Calculated properties

We ran r2SCAN on CdHg3S2Te2 (Cmm2) and found that its volume is 31 Å³/atom. We ran PBE on Ag3Cu3Sn2 (P4mm) (external pressure of 10 GPa) and found that its lattice constant a is 3.250 Å, its lattice constant c is 12.01 Å, its density is 9.839 g/cm³ and its mean distance to the nearest neighbour is 2.706 Å. When AlGaIn2O6 (Cm) ((001) biaxial strain, ε = +1.5%) is calculated with PBEsol, the lattice constant a is 12.32 Å, the lattice constant b is 3.174 Å, the lattice constant c is 6.332 Å, the density is 5.917 g/cm³, the mean distance to the nearest neighbour is 1.945 Å and the shortest distance from In to its first shell of neighbours is 2.006 Å. We ran PET-OMat-S (machine-learned potential) on ordered Ta0.5Nb0.5Ru (P4/mmm) ((100) biaxial strain, ε = +1.5%) and found that its energy relative to the unstrained cell is 8.129 meV/atom and its mean in-plane stress, positive in tension is 5.377 GPa. We ran PBEsol on Ba3Mn2Se8 (R-3m) and found that its density of states within about 0.4 eV of the Fermi level is 0.443 states/eV per atom, its spin polarisation near the Fermi level is 81.24 % and its largest spin moment on one atom is 1.943 μB. We ran HSE06@PBE on AlGaInN3 (Imm2) ((001) biaxial strain, ε = +2.4%) and found that its calculated smallest direct gap is 2.277 eV. When rutile tin dioxide (P42/mnm) (external pressure of 8 GPa) is calculated with MACE-MPA-0+D3(BJ) (machine-learned potential), the elastic constant C44 is 95.68 GPa. Experiment gives SnO2 (cassiterite (rutile structure), P42/mnm) at ambient pressure a C44 of 103.1 GPa (298 K). We ran LDA on MgSiN2 (P3m1) and found that its formation energy is -1.2 eV/atom. We ran PBE on CCl2P2Sr2 (C2/m) ((001) biaxial strain, ε = -2%) and found that its longest distance from P to its first shell of neighbours is 1.643 Å and its strain normal to the (001) plane is 2.416 %. We ran PBE+D3(BJ) on SSeSi (P3m1) and found that its hole mass (harmonic mean over directions) is 0.539 m_e, its shear modulus (Hill average) is 31.73 GPa, its Young's modulus (Hill average) is 77.01 GPa, its elastic constant C11 is 182.6 GPa and its elastic constant C12 is 41.17 GPa. We ran PBEsol on magnesium orthosilicate (Mg2SiO4) (P-3m1) (P-3m1 symmetry prior to optimization) and found that its volume is 10 Å³/atom. Experiment gives Mg2SiO4 (Pnma) a volume of 10.34 Å³/atom (diffraction). We ran revPBE on C2HfTa (P4/mmm) (remark: without LO-TO splitting) and found that its highest zone-center phonon is 625 cm-1. When Al2GaInO6 (R3) (shear strain of +2.25% between the [1-100] and [0001] directions) is calculated with PBEsol+D3, the calculated smallest direct gap is 3.362 eV. When AuGdIn (P-62m) (shear strain of +4.5% between the [11-20] and [0001] directions) is calculated with CHGNet 0.3.0 (machine-learned potential), the energy relative to the unstrained cell is 2.155 meV/atom and the shear stress is 0.639 GPa. When InAlAs2 (P3m1) is calculated with GLLB-SC, the calculated smallest direct gap is 1.298 eV. When K2LiS4V (Fddd) (biaxially strained by +2% in the (001) plane, cell otherwise fixed) is calculated with r2SCAN+rVV10, the electron effective mass is 1.72 m_e.